When PdNiSc₂ in P4/mmm (4 + 4 superlattice) is calculated with DFT (PBEsol), the average volume per atom is 16.3 A^3/atom. We ran HSE06+D3 on 1T-hafnium disulphide and found that its average volume per atom is 22.7 A^3/atom. When RhMnAu₂S₄ in P2 (1 + 1 superlattice) is calculated with HISS (remark: doubtful: the cell isn't fully relaxed), the average volume per atom is 18.1 A^3/atom. We ran DFT (PBEsol) on Ti2Pd2SiGe in P21/m (2 + 2 superlattice) and found that its average volume per atom is 14.8 A^3/atom. When Ag₂B in P6₃/mmc is calculated with r2SCAN meta-GGA, the average volume per atom is 14.2 A^3/atom. We ran HSE06 hybrid DFT on SnPb₃Se₄ in C2/m and found that its average volume per atom is 28.8 A^3/atom. We ran DFT (PBEsol) on BiAg₂Sb in Pma2 (2 + 2 superlattice) and found that its average volume per atom is 23.1 A^3/atom. We ran r2SCAN meta-GGA on PtLaGe₂ in Cmcm and found that its average volume per atom is 21.2 A^3/atom. We ran r2SCAN meta-GGA on ordered Mg₀.₅Zn₀.₅O in P3m1 (1 + 1 superlattice) and found that its average volume per atom is 11.8 A^3/atom. We ran HSE06 hybrid DFT on AgYMgLi in Pmm2 (4 + 4 superlattice) and found that its average volume per atom is 22.0 A^3/atom. When Hg₄Zn₂TeSSe₄ in Cm (1 + 1 superlattice) is calculated with SG4, the average volume per atom is 26.8 A^3/atom. When Ni₃Pd₄Mn in I4/mmm is calculated with DFT (PBEsol), the average volume per atom is 12.9 A^3/atom. When NiRh₄ in I4/mmm is calculated with r2SCAN meta-GGA, the average volume per atom is 13.2 A^3/atom. We ran r2SCAN meta-GGA on Mg2Cd2Hg2S4TeSe in Cm (1 + 1 superlattice) and found that its average volume per atom is 26.8 A^3/atom. When CaMnSbH in P4/nmm is calculated with DFT (PBEsol) (remark: not the ground state), the average volume per atom is 16.6 A^3/atom. We ran HSE06 hybrid DFT on wurtzite-derived zinc antimony nitride and found that its average volume per atom is 13.0 A^3/atom. When ZnTi₂N in P6₃/mmc is calculated with PET-OMAD-S (machine-learned potential), the average volume per atom is 12.7 A^3/atom. When MgZnSi in Pmmn (2 + 2 superlattice) is calculated with PET-OMat-S (machine-learned potential), the average volume per atom is 19.3 A^3/atom. When MoVGe₄ in Cmme (2 + 2 superlattice) is calculated with DFT (PBEsol), the average volume per atom is 14.6 A^3/atom. When BiCuPtBa₂Sb in P3m1 (2 + 2 superlattice) is calculated with DFT (PBEsol), the average volume per atom is 29.4 A^3/atom. We ran rMS-RPBEl on BiCs₂SbTe₄ in Pm (1 + 1 superlattice) and found that its average volume per atom is 42.0 A^3/atom. When orthorhombic CuSrO₂ is calculated with DFT (PBEsol), the average volume per atom is 14.0 A^3/atom. We ran r²SCAN+rVV10 on Sn2Bi2Te3Se3 in P-1 (2 + 2 superlattice) and found that its average volume per atom is 30.5 A^3/atom. When cubic LAO is calculated with rSCAN, the average volume per atom is 10.8 A^3/atom. Experiment gives LaAlO3 (Pm-3m) a volume of 11.11 Å³/atom (diffraction).